- triclinic V₃K₂O₈ (P1, no. 1): r²SCAN calculated lowest direct bandgap 1.31 eV [measured: V3K2O8 (P4bm): optical gap = 0.5 eV (in the basal plane, ab-plane reflectance with Kramers-Kronig analysis)]
- monoclinic Ag₃K₅F₁₂ (C2/m, no. 12): r²SCAN atomic volume 16.6 Å^3/atom
- tetragonal Ag₄Lu (I4/m, no. 87): GGA-PBE atomic volume 19.2 Å^3/atom [measured: volume = 18.50 Å³/atom (diffraction)]
- tetragonal TaLuO₄ (I4₁/amd, no. 141): GGA-PBE calculated electronic band gap 4.32 eV
- cubic SnMgGdLi (F4̄3m, no. 216): r²SCAN ΔHf -0.26 eV per atom
- hexagonal W₄VC₅ (P6̄m2, no. 187): r²SCAN B0 373 GPa
- Zr2NiP (P21/m): r²SCAN ΔHf -1.08 eV per atom
- monoclinic FeKCl₄ (P2₁/c, no. 14): r²SCAN+U+rVV10 ΔHf -1.42 eV per atom
- rhombohedral Cu₁₅Pd₂La₂ (R3̄m, no. 166): r²SCAN density 8.81 g/cm³, decomposition energy (negative if stable) 31 meV atom⁻¹, atomisation energy per atom 4.09 eV per atom, electronic DOS g(EF) 0.31 per eV per atom
- trigonal TaTi₃C₃O₂ (P3m1, no. 156): r²SCAN+rVV10 net magnetic moment μ 0.00 μ_B/atom
- monoclinic FeMnCoF₆ (Cm, no. 8): r²SCAN+U atomic volume 12.5 Å^3/atom
- SbOF (P212121): r²SCAN ΔHf -1.88 eV per atom
- BaBe2N2 (I4/mcm): AFQMC on the volume (against r²SCAN) volume correction ΔV/V from AFQMC -0.1 %
- rhombohedral TcNiO₃ (R3̄, no. 148): r²SCAN+rVV10 decomposition energy (negative if stable) 24 meV atom⁻¹
- Ti7Rh (C2/m): GGA-PBE decomposition energy (negative if stable) 20 meV atom⁻¹
- tetragonal Ti₂HfO₆ (P4₂/mnm, no. 136): r²SCAN+rVV10 calculated lowest direct bandgap 2.67 eV
- rhombohedral MnCaO₃ (R3̄c, no. 167): r²SCAN+U ΔHf -2.53 eV per atom [measured: MnCaO3 (Pnma): formation enthalpy = -1238 kJ/mol, or -2.566 eV/atom (powder)]
- tetragonal SrNa₄SeI₄ (I4̄, no. 82): r²SCAN atomic volume 33.3 Å^3/atom
- Zr2V3Si3B (Cmcm): r²SCAN net magnetic moment μ 0.00 μ_B/atom
- SrV2O6 (C2/m): r²SCAN elastic shear modulus 26 GPa, Young's modulus of elasticity 65 GPa
- rhombohedral MgK₄H₆ (R3̄c, no. 167): r²SCAN high-frequency dielectric constant ε∞ (r2SCAN) 2.78
- triclinic Mn₃NaO₆ (P1, no. 1): r²SCAN ΔHf -2.03 eV per atom
- tetragonal Cu₃TaBa₂P₄ (P4₂/nnm, no. 134): r²SCAN density 6.19 g/cm³, decomposition energy (negative if stable) -60 meV atom⁻¹, atomisation energy per atom 4.59 eV per atom
- monoclinic AuLiBr₄ (C2/c, no. 15): HSE06+D3 calculated lowest direct bandgap 2.04 eV, density 5.62 g/cm³, decomposition energy (negative if stable) -34 meV atom⁻¹